Simulation summary

rhombohedral In1 Sb1 Te3 (R3m), uniaxial [112̄0] strain of -1%
functional: PBE+D3(BJ)
cell volume per atom: 30.7 Å3/atom

tetragonal Ba2 La1 O6 Ta1 (P4/mmm)
functional: GGA-PBEsol
cell volume per atom: 16.3 Å3/atom

trigonal Ge1 Si3 (P3m1), (0001) plane strained biaxially by -1.2%
functional: RPBE
cell volume per atom: 21.2 Å3/atom

TiMoSTe3 (P3m1), -1.5% uniaxial strain along [0001]
functional: LDA
cell volume per atom: 23.1 Å3/atom

cubic O4 Si1 Sn1 (F4̄3m)
functional: SCAN
cell volume per atom: 22.2 Å3/atom

tetragonal tantalum arsenide (TaAs) (I4₁md)
functional: GGA-PBE
cell volume per atom: 17.6 Å3/atom

orthorhombic Al1 As1 Ga1 N1 (Pmm2), uniaxial [100] strain of +1.5%
functional: LDA
cell volume per atom: 15.7 Å3/atom

cubic Ag2 Cu1 Sn1 (Fm3̄m)
functional: SevenNet-l3i5 (machine-learned potential)
cell volume per atom: 18.2 Å3/atom

hexagonal phosphorus triiodide (PI₃) (P6₃)
functional: LDA
cell volume per atom: 34.3 Å3/atom

BiVO4 (Cmmm)
functional: r²SCAN
cell volume per atom: 12.8 Å3/atom
observed: BiVO4 (Pbcn): volume = 13.46 Å³/atom (diffraction)

rock-salt zirconium monocarbide (Fm3̄m)
functional: WC
cell volume per atom: 12.8 Å3/atom
observed: volume = 12.98 Å³/atom (298 K, diffraction)

tetragonal Mn1 Zn3 (P4/mmm)
functional: GGA-PBE
cell volume per atom: 13.9 Å3/atom
observed: Mn1 Zn3 (Pm-3m): volume = 14.38 Å³/atom (diffraction)